{"formula": "Sc₈AsP₃Se₄", "sg": "R-3m", "xc": "SevenNet-0 (machine-learned potential)", "elastic constant C44 [GPa]": 40.92, "highest zone-centre vibration of the computed cell [cm⁻¹]": 300.8, "energy of mixing from Sc2AsSe and Sc2PSe in the R-3m structure [meV/atom]": -0.400, "Poisson's ratio (Hill average)": 0.306, "longitudinal speed of sound in a polycrystal [km/s]": 5.485, "transverse speed of sound in a polycrystal [km/s]": 2.900}
{"formula": "KNa2LaI6", "sg": "R3", "xc": "r2SCAN", "elastic constant C44 [GPa]": 5.76, "Poisson's ratio (Hill average)": 0.338, "longitudinal speed of sound in a polycrystal [km/s]": 2.257, "transverse speed of sound in a polycrystal [km/s]": 1.117, "elastic Debye temperature [K]": 106.0}
{"formula": "Fe₄Pt₅Ni₄", "sg": "I4/m", "xc": "EAM (force field)", "elastic constant C44 [GPa]": 78.80, "Poisson's ratio (Hill average)": 0.394, "longitudinal speed of sound in a polycrystal [km/s]": 4.110, "transverse speed of sound in a polycrystal [km/s]": 1.718, "elastic Debye temperature [K]": 251.2}
{"formula": "VNiGa", "sg": "P-6m2", "xc": "MACE-MPA-0 (machine-learned potential)", "elastic constant C44 [GPa]": 43.95, "Poisson's ratio (Hill average)": 0.330, "longitudinal speed of sound in a polycrystal [km/s]": 5.407, "transverse speed of sound in a polycrystal [km/s]": 2.726, "elastic Debye temperature [K]": 390.0}
{"formula": "W₄C₃", "sg": "R-3m", "xc": "PET-OMat-S (machine-learned potential)", "elastic constant C44 [GPa]": 163.2, "Poisson's ratio (Hill average)": 0.294, "longitudinal speed of sound in a polycrystal [km/s]": 5.746, "transverse speed of sound in a polycrystal [km/s]": 3.103, "elastic Debye temperature [K]": 457.7}
{"formula": "Mn2CrGeN", "sg": "I4/mcm", "xc": "MACE-MPA-0 (machine-learned potential)", "remark": "doubtful", "elastic constant C44 [GPa]": 55.03, "Poisson's ratio (Hill average)": 0.265, "longitudinal speed of sound in a polycrystal [km/s]": 5.420, "transverse speed of sound in a polycrystal [km/s]": 3.066, "elastic Debye temperature [K]": 455.9}
{"formula": "Co₅Ni", "sg": "P-62m", "xc": "MEAM (force field)", "elastic constant C44 [GPa]": 77.83, "Poisson's ratio (Hill average)": 0.312, "longitudinal speed of sound in a polycrystal [km/s]": 5.975, "transverse speed of sound in a polycrystal [km/s]": 3.120, "elastic Debye temperature [K]": 466.8}
{"formula": "Nb₄Mo", "sg": "I4/m", "xc": "MACE-MPA-0 (machine-learned potential)", "elastic constant C44 [GPa]": 0.90, "Poisson's ratio (Hill average)": 0.447, "longitudinal speed of sound in a polycrystal [km/s]": 4.979, "transverse speed of sound in a polycrystal [km/s]": 1.542, "elastic Debye temperature [K]": 201.0}
{"formula": "Ru₇Rh₂Pt", "sg": "P-6m2", "xc": "PET-OMAD-S (machine-learned potential)", "elastic constant C44 [GPa]": 132.4, "Poisson's ratio (Hill average)": 0.280}
{"formula": "Sc2VAsO8", "sg": "I-4m2", "xc": "PET-OMat-S+D3(BJ) (machine-learned potential)", "elastic constant C44 [GPa]": 49.44, "highest zone-centre vibration of the computed cell [cm⁻¹]": 904.5, "Poisson's ratio (Hill average)": 0.332, "longitudinal speed of sound in a polycrystal [km/s]": 7.572, "transverse speed of sound in a polycrystal [km/s]": 3.796, "elastic Debye temperature [K]": 555.9}
{"formula": "Hf2CBi", "sg": "P63/mmc", "xc": "SevenNet-0 (machine-learned potential)", "elastic constant C44 [GPa]": 35.95, "Poisson's ratio (Hill average)": 0.324, "longitudinal speed of sound in a polycrystal [km/s]": 3.722, "transverse speed of sound in a polycrystal [km/s]": 1.898, "elastic Debye temperature [K]": 240.5}
{"formula": "TaCo6Si6", "sg": "P6/mmm", "xc": "PET-OMat-S (machine-learned potential)", "elastic constant C44 [GPa]": 119.5, "Poisson's ratio (Hill average)": 0.243, "longitudinal speed of sound in a polycrystal [km/s]": 7.122, "transverse speed of sound in a polycrystal [km/s]": 4.148, "elastic Debye temperature [K]": 601.6}
{"formula": "FeCo₉", "sg": "P-6m2", "xc": "MEAM (force field)", "elastic constant C44 [GPa]": 69.16, "Poisson's ratio (Hill average)": 0.317}
{"formula": "La₂RhCo₃As₄", "sg": "P-4m2", "xc": "PET-OMat-S (machine-learned potential)", "elastic constant C44 [GPa]": 68.80, "Poisson's ratio (Hill average)": 0.295}
{"formula": "ScPdSi", "sg": "P-6m2", "xc": "PET-MAD-S 1.6 (machine-learned potential)", "elastic constant C44 [GPa]": 62.72, "Poisson's ratio (Hill average)": 0.285, "longitudinal speed of sound in a polycrystal [km/s]": 5.686, "transverse speed of sound in a polycrystal [km/s]": 3.117, "elastic Debye temperature [K]": 405.8, "experimental value": "ScPdSi (orthorhombic TiNiSi type, Pnma): Debye temperature 354 K (calorimetric, heat capacity)"}
{"formula": "CaMg₆Zn₆", "sg": "P6/mmm", "xc": "PET-OMAD-S (machine-learned potential)", "elastic constant C44 [GPa]": 22.90, "Poisson's ratio (Hill average)": 0.265, "longitudinal speed of sound in a polycrystal [km/s]": 4.704, "transverse speed of sound in a polycrystal [km/s]": 2.660, "elastic Debye temperature [K]": 333.4}
{"formula": "Zr₃NbAl₂C₂", "sg": "P3m1", "xc": "PET-OMAD-S (machine-learned potential)", "elastic constant C44 [GPa]": 91.53, "Poisson's ratio (Hill average)": 0.223, "longitudinal speed of sound in a polycrystal [km/s]": 6.419, "transverse speed of sound in a polycrystal [km/s]": 3.834, "elastic Debye temperature [K]": 499.4}
{"formula": "Hf₅Mn₄Ga", "sg": "P4/mmm", "xc": "MACE-MPA-0 (machine-learned potential)", "elastic constant C44 [GPa]": 70.69, "Poisson's ratio (Hill average)": 0.286, "longitudinal speed of sound in a polycrystal [km/s]": 4.230, "transverse speed of sound in a polycrystal [km/s]": 2.316, "elastic Debye temperature [K]": 302.1}
{"formula": "Ga₇AlP₂Sb₆", "sg": "R3m", "xc": "PET-MAD-S 1.6 (machine-learned potential)", "elastic constant C44 [GPa]": 30.65, "Poisson's ratio (Hill average)": 0.248, "Vickers hardness (empirical estimate) [GPa]": 4.992}
{"formula": "Pt₂NiCu₃", "sg": "I4₁/amd", "xc": "MACE-MPA-0 (machine-learned potential)", "elastic constant C44 [GPa]": 86.08, "Poisson's ratio (Hill average)": 0.347, "longitudinal speed of sound in a polycrystal [km/s]": 4.259, "transverse speed of sound in a polycrystal [km/s]": 2.062, "elastic Debye temperature [K]": 292.3}
{"formula": "CsLaTe₂", "sg": "R-3m", "xc": "SevenNet-0 (machine-learned potential)", "elastic constant C44 [GPa]": 8.15, "Poisson's ratio (Hill average)": 0.309, "longitudinal speed of sound in a polycrystal [km/s]": 2.522, "transverse speed of sound in a polycrystal [km/s]": 1.327, "elastic Debye temperature [K]": 125.0}
{"formula": "AgZn₄", "sg": "I4/mmm", "xc": "PET-OMat-S (machine-learned potential)", "elastic constant C44 [GPa]": 9.94, "Poisson's ratio (Hill average)": 0.414, "longitudinal speed of sound in a polycrystal [km/s]": 3.298, "transverse speed of sound in a polycrystal [km/s]": 1.261, "elastic Debye temperature [K]": 170.6}
{"formula": "NbNi2", "sg": "I4/mmm", "xc": "MACE-MPA-0 (machine-learned potential)", "elastic constant C44 [GPa]": 99.65, "Poisson's ratio (Hill average)": 0.325}
{"formula": "Y₂VAsO₈", "sg": "I-4m2", "xc": "SevenNet-0+D3(BJ) (machine-learned potential)", "elastic constant C44 [GPa]": 47.48, "Poisson's ratio (Hill average)": 0.340, "longitudinal speed of sound in a polycrystal [km/s]": 6.625, "transverse speed of sound in a polycrystal [km/s]": 3.262, "elastic Debye temperature [K]": 458.4}
{"formula": "InGa₆P₇", "sg": "R3", "xc": "PBEsol", "elastic constant C44 [GPa]": 43.68, "Poisson's ratio (Hill average)": 0.250, "Vickers hardness (empirical estimate) [GPa]": 7.427}
{"formula": "V₂Co", "sg": "I4/mcm", "xc": "MACE-MPA-0 (machine-learned potential)", "elastic constant C44 [GPa]": 39.67, "highest zone-centre vibration of the computed cell [cm⁻¹]": 219.2, "Poisson's ratio (Hill average)": 0.399}
{"formula": "CoAu₈", "sg": "I4/mmm", "xc": "PET-OMat-S (machine-learned potential)", "remark": "not the ground state", "elastic constant C44 [GPa]": 30.12, "Poisson's ratio (Hill average)": 0.449, "longitudinal speed of sound in a polycrystal [km/s]": 2.957, "transverse speed of sound in a polycrystal [km/s]": 0.901, "elastic Debye temperature [K]": 118.1}
{"formula": "NiAu₄Cu₅", "sg": "P4/mmm", "xc": "EAM (force field)", "elastic constant C44 [GPa]": 62.54, "Poisson's ratio (Hill average)": 0.380, "longitudinal speed of sound in a polycrystal [km/s]": 3.454, "transverse speed of sound in a polycrystal [km/s]": 1.518, "elastic Debye temperature [K]": 212.1}
{"formula": "Ti₃Mo₂Co", "sg": "P4/mmm", "xc": "MACE-MPA-0 (machine-learned potential)", "elastic constant C44 [GPa]": 22.46, "Poisson's ratio (Hill average)": 0.407, "longitudinal speed of sound in a polycrystal [km/s]": 5.075, "transverse speed of sound in a polycrystal [km/s]": 2.007, "elastic Debye temperature [K]": 274.6}
{"formula": "ZrTa₂", "sg": "P6₃/mmc", "xc": "EAM (force field)", "elastic constant C44 [GPa]": 37.66, "Poisson's ratio (Hill average)": 0.358, "longitudinal speed of sound in a polycrystal [km/s]": 4.036, "transverse speed of sound in a polycrystal [km/s]": 1.896, "elastic Debye temperature [K]": 233.1}
{"formula": "HfCuZn", "sg": "P-62m", "xc": "PET-OMAD-S (machine-learned potential)", "elastic constant C44 [GPa]": 89.93, "Poisson's ratio (Hill average)": 0.328, "longitudinal speed of sound in a polycrystal [km/s]": 4.184, "transverse speed of sound in a polycrystal [km/s]": 2.118, "elastic Debye temperature [K]": 284.5}
{"formula": "MgZr₃Ti₂", "sg": "P4/mmm", "xc": "SevenNet-l3i5 (machine-learned potential)", "elastic constant C44 [GPa]": 24.40, "Poisson's ratio (Hill average)": 0.404, "longitudinal speed of sound in a polycrystal [km/s]": 4.717, "transverse speed of sound in a polycrystal [km/s]": 1.896, "elastic Debye temperature [K]": 230.4}